First-principles data

compound & space group & case & lab value & method & remark & result \\
\hline
Ba2SrWO6 & Fm-3m & - & - & PET-OMAD-S (machine-learned potential) & - & volume 15.7 Å³ per atom \\
Eu$_2$O$_2$Se & P$\bar{3}$m1, no. 164 & -1% [11$\bar{2}$0] uniaxial strain & - & PBEsol+SOC & - & net moment 2.39 μB per atom \\
VMoGe$_4$ & C2/m, no. 12 & - & - & r2SCAN meta-GGA & - & energy of formation -0.09 eV per atom \\
Mg$_2$Cd$_4$S$_3$Se$_3$ & P3m1, no. 156 & - & - & DFT (PBEsol) & - & mean electron mass 0.13 electron masses \\
AlSbAs$_2$ & Cm, no. 8 & - & - & PET-OMAD-S (machine-learned potential) & - & volume 22.1 Å³ per atom \\
Ba$_3$HfZrTiO$_9$ & P3m1, no. 156 & - & - & r2SCAN+D3(BJ)-ATM & - & mean electron mass 0.72 electron masses \\
LaScPtSi2 & I-4m2 & - & - & r2SCAN-L & - & density of states within about 0.2 eV of the Fermi level 0.301 states/eV per atom \\
CsCl-type strontium monoxide & - & - & SrO (Fm-3m): volume 17.18 Å³/atom (diffraction) & PET-OMat-S (machine-learned potential) & - & volume 15.5 Å³ per atom \\
ordered Ga$_{0.125}$Al$_{0.875}$As & P3m1, no. 156 & - & - & DFT-LDA & - & theoretical band gap 1.12 eV \\
ordered Sc$_{0.375}$In$_{0.375}$Al$_{0.25}$N & P2/m, no. 10 & -1% [010] uniaxial strain & - & r2SCAN meta-GGA & - & lowest optical phonon at the zone centre (negative if imaginary) 119.4 cm⁻¹; mean electronic relative permittivity 7.524; long-wavelength refractive index (mean over directions) 2.743 \\
SrCdIn & C2/m, no. 12 & - & - & HSE06 hybrid DFT & - & energy of formation -0.46 eV per atom \\
ordered CsSbS$_{0.5}$TeSe$_{0.5}$ & P1, no. 1 & using the Rb$_2$Sb$_2$STe$_2$Se cell parameters & - & DFT (PBEsol) & doubtful & mean electronic relative permittivity 8.023; long-wavelength refractive index (mean over directions) 2.832 \\
TiZn$_2$Si & P4/mmm, no. 123 & biaxially strained by +2% in the (001) plane & - & DFT (PBEsol) & - & volume 14.2 Å³ per atom \\
RbOsF6 & R-3m & - & - & DFT (PBEsol) & - & lowest optical phonon at the zone centre (negative if imaginary) -32.95 cm⁻¹ \\
Sn2Se & P63/mmc & - & - & BEEF-vdW & doubtful & density of states within about 0.2 eV of the Fermi level 0.449 states/eV per atom \\
RbLi₂PBr₆ & R-3, No. 148 & - & - & PET-OMAD-S (machine-learned potential) & - & volume 30.6 Å³ per atom \\